We ran PET-OMAD-S (machine-learned potential) on β-disilver telluride [P2₁/c] and found that its B0 is 66 GPa. As measured, it has a bulk modulus of 66.48 GPa (monoclinic beta-Ag2Te, powder, 300 K, high-pressure XRD).

When ordered Sn₀.₂Si₀.₈C [R3m] is calculated with PET-OMat-S (machine-learned potential), the B0 is 179 GPa.

When Ni₂PdRuSi₂Ge₂ [Pm] is calculated with PET-OMat-S (machine-learned potential), the B0 is 152 GPa.

When lead monoselenide [Fm3̄m] (cell parameters taken from PbS) is calculated with PBE, the B0 is 72 GPa. In experiments on unstrained PbSe (Fm-3m), the bulk modulus is 48.5 GPa.

We ran PET-OMat-S (machine-learned potential) on ScAlPAs [Pmn21] and found that its B0 is 63 GPa.

We ran AM05 on body-centered cubic elemental potassium and found that its B0 is 7 GPa. Measurements on it find a bulk modulus of 3.33 GPa (cubic, 298 K).

We ran MACE-MPA-0 (machine-learned potential) on ordered Ta₀.₇₅Nb₀.₂₅C [C2/m] (C2/m chemical order, 46% hetero-pairs) and found that its B0 is 372 GPa.

We ran PBE on AlInPAs [Pmm2] and found that its B0 is 64 GPa.

We ran PBEsol on cubic SrTiO3 [Pm-3m] and found that its B0 is 185 GPa. Measurements on SrTiO3 (Pm-3m) find a bulk modulus of 174.1 GPa (perovskite, cubic, 298 K, adiabatic, from single-crystal elastic constants, ultrasonic pulse).

When the Cs-Sr-Bi compound Cs₅Sr₂Bi₃ [I4/mmm] is calculated with PBEsol, the B0 is 13 GPa.

We ran PBE on MgSr₂BaGe₂O₈ [P3̄m1] and found that its B0 is 88 GPa.

We ran MACE-MPA-0+D3(BJ) (machine-learned potential) on 4H-gallium monoselenide and found that its B0 is 37 GPa. As measured, GaSe (P-6m2) has a bulk modulus of 35.5 GPa (synchrotron X-ray diffraction in a diamond anvil cell).